{"formula": "SnPbSTe", "sg": "Pmn2₁", "xc": "DFT-LDA", "volume per atom [Å³ per atom]": 27}
{"formula": "GaS", "case": "isolated sheet", "xc": "GGA-PBE", "lattice constant a [Å]": 3.638, "mean NN distance [Å]": 2.362, "out-of-plane distance between the outermost atoms [Å]": 4.629, "shortest S nearest-neighbour distance [Å]": 2.362, "d_max from S to its first coordination shell [Å]": 2.362}
{"formula": "H₂CdO₂", "sg": "P3̄m1", "case": "under biaxial strain of +1% in the (0001) plane", "xc": "WC", "calculated minimum direct energy gap [eV]": 1.925}
{"formula": "ReNbTe₄", "sg": "P6̄m2", "case": "pressure: 4 GPa", "xc": "DFT-LDA", "density of states within about 0.2 eV of the Fermi energy [states/eV per atom]": 0.807}
{"formula": "defect chalcopyrite HgGa₂Te₄", "sg": "I4̄", "xc": "r²SCAN", "volume per atom [Å³ per atom]": 33}
{"formula": "InAl2NP2", "sg": "I-4m2", "xc": "GGA-PBE", "volume per atom [Å³ per atom]": 18}
{"formula": "CaFe₂In₃Al₆", "sg": "P6/mmm", "xc": "GGA-PBE", "volume per atom [Å³ per atom]": 20}
{"formula": "PbBr₂", "sg": "Cmce", "xc": "DFT-LDA", "remark": "doubtful: a label or description may not fit the structure that was computed", "calculated electronic band gap [eV]": 2.2, "expt.": "PbBr2 (Pnma): optical gap = 3.93 eV (8 K, two-photon excitation spectroscopy)"}
{"formula": "Li₂GeO₃", "sg": "Cmc2₁", "case": "under biaxial strain of +1% in the (010) plane", "xc": "PET-OMat-S+D3(BJ) (machine-learned potential)", "minimum optical phonon frequency ω_min at the Γ point (imaginary modes negative) [cm-1]": 152.9}
{"formula": "WC-type MoP", "case": "under biaxial strain of -2.25% in the (0001) plane", "xc": "GGA-PBE", "volume per atom [Å³ per atom]": 14, "expt.": "unstrained MoP (P-6m2): volume = 14.35 Å³/atom (diffraction)"}
{"formula": "Al₃Ta₃As₈", "sg": "P6̄", "xc": "GGA-PBEsol", "volumetric mass density [g/cm³]": 6.131, "mean NN distance [Å]": 2.457, "lattice constant a [Å]": 9.993, "unit cell dimension c [Å]": 3.831, "⟨d⟩ from the Ta site to its 5 NNs [Å]": 2.566}
{"formula": "MgSiN2", "sg": "P3m1", "xc": "GGA-PBEsol", "volumetric mass density [g/cm³]": 3.061, "mean NN distance [Å]": 1.788, "lattice constant a [Å]": 3.089, "unit cell dimension c [Å]": 5.277, "average distance from the Si site to its first coordination shell [Å]": 1.646, "expt.": "MgSiN2 (Pna21): density = 3140 kg/m³, or 3.14 g/cm³ (ceramic, 300 K)"}